Calculated properties

According to GGA-PBEsol, monoclinic NiPdAg2O4 (P2/m, no. 10) has a volume per atom of 12 Å³ per atom.
At the PET-OMat-S (machine-learned potential) level, Mg2Zn5S5Te2 (R3m) shows a compression modulus of 54 GPa.
According to GGA-PBEsol, monoclinic KTl2TaO4 (Cm, no. 8) (biaxial ε_∥ = -1.5%, (001) plane) (remark: without LO-TO splitting) has a highest-frequency Γ mode without LO–TO splitting of 837 cm⁻¹.
At the SevenNet-l3i5 (machine-learned potential) level, CdHfN2 (R-3m) shows a frequency of the lowest Γ-point optical mode (negative values denote imaginary frequencies) of 52.90 cm⁻¹.
At the GGA-PBEsol level, tetragonal RhNi2Zn3 (P4/mmm, no. 123) shows an in-plane ρλ product of 10.66 10⁻¹⁶ Ω m², an out-of-plane (c-axis) ρλ product of 20.56 10⁻¹⁶ Ω m² and a Poisson's ratio from the Hill-averaged bulk and shear moduli of 0.339.
According to HISS, tetragonal zircon BiVO4 has a calculated band-gap energy of 4.4 eV.
At the MACE-MPA-0 (machine-learned potential) level, post-perovskite CaSnO3 shows a volume per atom of 13 Å³ per atom. In experiments on CaSnO3 (Pm-3m), the volume is 10.97 Å³/atom (diffraction).
At the GGA-PBEsol level, orthorhombic CoCuAl2 (Imm2, no. 44) shows a N(E) within ~0.2 eV of E_F of 0.358 states/eV per atom, a mean magnitude of the group velocity on the Fermi surface of 4.780 10⁵ m/s, a Hill shear modulus of 50.85 GPa, an isotropic Young's modulus in the Voigt–Reuss–Hill (VRH) scheme of 137.8 GPa, an intraband plasma frequency ω_p (isotropic average) of 4.570 eV and a mean ρ_0 × λ over crystal directions of 12.96 10⁻¹⁶ Ω m².
According to MGGAC, orthorhombic HfPb2GeO8 (Cmm2, no. 35) has a CBM effective mass of 0.24 m0.
At the GGA-PBEsol level, BeZn3Te2S2 (C2) shows a compression modulus of 65 GPa.
According to GGA-PBEsol, trigonal B4NP3 (P3m1, no. 156) has a frequency of the lowest Γ-point optical mode (negative values denote imaginary frequencies) of 153.1 cm⁻¹.
At the HSE06 level, orthorhombic ScSi2 (Cmcm, no. 63) (remark: without LO-TO splitting) shows a highest-frequency Γ mode without LO–TO splitting of 451 cm⁻¹.